Crystal & Space group & Case & Method & Remark & Calculated band gap [eV] & lab value \\
\hline
La2Ir3Ge5 & Ibam & - & r2SCAN & - & 0.0 & band gap 0 eV (a metal, no gap) \\
natisite-type Li2TiGeO5 & - & - & r2SCAN & - & 4.1 & - \\
CrO(OH) & Pnma & - & r²SCAN+rVV10 & - & 2.7 & CrO(OH) (phase not stated): optical gap 3.0 eV (n-type inner layer of passive film on Cr, pH 8.5 buffer, photocurrent spectroscopy) \\
Rb2BaI4 & I-42d & - & HSE06 & - & 4.9 & - \\
Ca2PbI6 & R-3 & - & HSE06 & - & 4.2 & - \\
Al2(BO3)F3 & R32 & - & HSE06 & - & 7.0 & - \\
Na2AgCl3 & P-3m1 & - & r²SCAN+rVV10 & - & 2.6 & - \\
NaReO4 & Cmcm & - & r2SCAN & - & 4.7 & - \\
Cs2PdClF3 & Amm2 & - & HSE06 & - & 3.9 & - \\
Hf7Ge3O20 & C2 & start: r²SCAN & GW (G0W0@r²SCAN) & - & 6.3 & - \\
BaSi2O5 & Pnma & - & G0W0 with spin-orbit coupling & - & 8.0 & - \\
BaB4O7 & Pmn21 & - & r2SCAN & - & 7.5 & - \\
HgHfSe2 & P-3m1 & - & HSE06 & - & 0.7 & - \\
YbPtIn & Pnma & - & PBE & - & 0.0 & - \\
Ba2(SeO3)(SeO4) & Pmc21 & - & r²SCANh & - & 5.1 & - \\
Sn & C2/m & - & r2SCAN & - & 0.0 & Sn (Fd-3m): band gap 0 eV (at an unstated temperature) \\
wurtzite CuCl & - & - & r2SCAN & - & 1.0 & CuCl (γ): band gap 3.4 eV (direct) \\
Hg2Se & C2/c & - & HSE06 & - & 0.0 & - \\
Lu5Al3O12 & Ia-3d & - & HSE06 & - & 5.7 & - \\
VF3 & R-3c & - & PBE & - & 0.0 & - \\
orthorhombic ErFeO3 & - & - & r²SCAN+U & 4f levels left out & 2.7 & ErFeO3 (Pnma): band gap 2.1 eV (nanostructure) \\
Ta3Cl7 & Cmce & start: HSE06 & GW (G0W0@HSE06) & - & 2.5 & - \\
Cs2NaAcI6 & P21/c & - & HSE06 & - & 4.5 & - \\
Cs3Au3Sb2 & Cmme & - & HSE06 & - & 1.6 & - \\
EuNi2Si2 & I4/mmm & - & PBE & - & 0.0 & - \\
Hg3F2 & Pa-3 & - & HSE06 & - & 2.4 & - \\
Cs5At4Cl & P4/mmm & - & HSE06 & - & 3.9 & - \\
BaCaI4 & C2/m & - & HSE06 & - & 4.3 & - \\
Zr5AlSb3 & P63/mcm & - & r2SCAN & - & 0.0 & - \\
Ba3Al2P4 & C2/c & - & HSE06 & - & 1.8 & - \\
Cs4CaCdSe4 & I-4 & - & HSE06 & - & 2.9 & - \\
Ta6Ni7Ir2Pt5 & Cm & - & r2SCAN & - & 0.0 & - \\